Computed values

compound & space group & system & functional & result & expt. \\
\hline
tetragonal PbTiO3 & P4mm & In substituting for Pb, 1 in 6 & DFT (PBEsol) & lattice constant a 3.832 Å; unit cell dimension c 4.372 Å; ⟨d_NN⟩ (dopant site, 8-fold coordination) 2.563 Å; atomic volume change ΔΩ/Ω_0 1.066 % & - \\
KLaTi2O6 & Pmm2, no. 25 & Na substituting for K, substituted fraction x = 1/4 & DFT (PBEsol) & lattice constant a 3.884 Å; b lattice parameter 7.800 Å; unit cell dimension c 3.865 Å; ⟨d_NN⟩ (dopant site, 12-fold coordination) 2.811 Å; atomic volume change ΔΩ/Ω_0 -0.716 % & - \\
NaBaIn3P4 & P-43m, no. 215 & - & DFT (PBE) & lattice constant a 6.457 Å; ρ_calc 3.878 g/cm3; average nearest-neighbor distance 2.695 Å; average distance from In to its 4 nearest neighbors 2.740 Å & - \\
AgGaSeTe & P3m1, no. 156 & - & DFT (PBEsol) & lattice constant a 3.841 Å; unit cell dimension c 6.877 Å; ρ_calc 7.262 g/cm3; average nearest-neighbor distance 2.754 Å; smallest interatomic separation 2.668 Å & - \\
orthorhombic LaScO3 & - & - & DFT (PBEsol) & lattice constant a 5.767 Å; b lattice parameter 8.041 Å; unit cell dimension c 5.641 Å; ρ_calc 5.887 g/cm3; average nearest-neighbor distance 2.145 Å; smallest interatomic separation 2.086 Å & a = 5.791, b = 8.095, c = 5.68 Å (diffraction, on the paper's own axes), density = 5.786 g/cm³ (perovskite, from unit-cell volume) \\
CoCu & P63/mmc, no. 194 & - & DFT (PBEsol) & lattice constant a 2.455 Å; unit cell dimension c 8.309 Å; ρ_calc 9.379 g/cm3; average nearest-neighbor distance 2.455 Å; smallest interatomic separation 2.455 Å & - \\
YSc2N3 & C2/m, no. 12 & C substituting for N (site 3 of 4), substituted fraction x = 1/12 & DFT (PBE) & lattice constant a 17.16 Å; b lattice parameter 3.298 Å; unit cell dimension c 5.723 Å; ⟨d_NN⟩ (dopant site, 6-fold coordination) 2.366 Å; atomic volume change ΔΩ/Ω_0 0.855 % & - \\
FePd & R-3m, no. 166 & Ni substituting for Pd, Ni doping level: 6.25% & DFT (PBEsol) & lattice constant a 2.666 Å; unit cell dimension c 12.87 Å; ⟨d_NN⟩ (dopant site, 12-fold coordination) 2.615 Å; atomic volume change ΔΩ/Ω_0 -0.960 % & - \\